Simulation summary

With DFT-r2SCAN, we obtain for Cd1 Mg2 O3 (#63) (remark: without LO-TO splitting) a highest zone-center phonon frequency of 563 cm-1.
With PET-OMAD-S (machine-learned potential), we obtain for Al2 W5 (#166) a volume of 15.4 Å³/atom.
Calculations on CuSi2P3 (Imm2) with vdW-DF2 yield a volume of 19.4 Å³/atom.
Calculations on ordered Sn0.25Si0.75O2 (#12) with DFT-r2SCAN yield an elastic Debye temperature of 932.9 K.
Calculations on Ag2 Ge1 S2 Te1 (#36) with evGW0@r²SCAN yield a calculated band gap of 1.43 eV.
With DFT-PBEsol, we obtain for As1 Na1 S2 (#15) a lattice constant a of 7.770 Å, a lattice constant b of 8.158 Å, a lattice constant c of 6.466 Å, a density of 3.089 g/cm³, a mean distance to the nearest neighbour of 2.407 Å and a β of the conventional cell of 121.8 °. As measured, As1 Na1 S2 (monoclinic, P21/c) has a density of 2.86 g/cm³ (directly measured density).
With DFT-PBEsol, we obtain for ScAlO3 (R32) a mean electron effective mass of 1.79 m_e.
Calculations on K1 N3 (#166) with WC (remark: without LO-TO splitting) yield a highest zone-center phonon frequency of 2089 cm-1. In experiments on K1 N3 (I4/mcm), the highest zone-centre phonon is 2002 cm⁻¹ (infrared).
With DFT-HSE06, we obtain for LaPd2Ga (R-3m) (remark: without LO-TO splitting) a highest zone-center phonon frequency of 185 cm-1.
Calculations on TaAuCuZn (F-43m) with rMS-RPBEl yield a density of states within about 0.2 eV of the Fermi level of 0.429 states/eV per atom and a mean Fermi velocity of 4.791 10⁵ m/s.
Calculations on ordered TiTa0.5Nb1.5 (#65) with DFT-HSE06 yield an elastic Debye temperature of 267.2 K.
With DFT-r2SCAN, we obtain for Ni1 Si1 V2 (#123) a calculated band gap of 0.00 eV.
With DFT-HSE06, we obtain for Ge1 Si4 Sn1 (#156) (uniaxial strain ε = -1.6% along [0001]) (remark: doubtful) a calculated band gap of 0.25 eV.
With r²SCAN+D3(BJ)-ATM, we obtain for Ge2 N4 Sn1 (#74) a calculated smallest direct gap of 1.193 eV.
With DFT-HSE06, we obtain for Ag1 Ge1 In2 Sr1 (#107) a calculated band gap of 0.00 eV.
With DFT-r2SCAN, we obtain for Cu1 O6 Y3 (#10) a density of 5.603 g/cm³, a mean distance to the nearest neighbour of 2.021 Å, a lattice constant a of 3.685 Å, a lattice constant b of 5.374 Å, a lattice constant c of 6.563 Å and a β of the conventional cell of 103.6 °.
With DFT-r2SCAN, we obtain for ordered Ta0.2Nb0.8 (#139) a density of 10.19 g/cm³, a mean distance to the nearest neighbour of 2.856 Å, a lattice constant a of 3.303 Å, a lattice constant c of 16.52 Å and a mean distance from the Nb site to its first shell of neighbours of 2.981 Å.
Calculations on In2 N1 V2 (#166) with r²SCAN+D3(BJ)-ATM yield a volume of 15.5 Å³/atom.
Calculations on Ba1 Pd2 Si1 (#166) with DFT-PBEsol yield a density of states within about 0.2 eV of the Fermi level of 0.590 states/eV per atom, a mean Fermi velocity of 5.740 10⁵ m/s, a shear modulus (Hill average) of 22.18 GPa, a Young's modulus (Hill average) of 60.34 GPa, an elastic constant C11 of 123.0 GPa and an elastic constant C12 of 66.55 GPa.
With DFT-PBEsol, we obtain for FrAuS (Cmcm) a volume of 37.9 Å³/atom.
Calculations on Ca2ZnF6 (P-3m1) with DFT-PBEsol yield a formation energy of -3.25 eV/atom.
With DFT-PBEsol, we obtain for Al2 Co2 Si1 (#164) a calculated band gap of 0.00 eV.
With HSE12s, we obtain for PdGe (P213) (at 15 GPa) a calculated band gap of 0.00 eV.
Calculations on Cu1 Ga1 Hg2 S4 (#82) with PET-OMat-S (machine-learned potential) yield a shear modulus (Hill average) of 24.12 GPa, a Young's modulus (Hill average) of 63.85 GPa, an elastic constant C11 of 80.44 GPa, an elastic constant C12 of 51.45 GPa, an elastic constant C13 of 50.56 GPa and an elastic constant C33 of 77.07 GPa.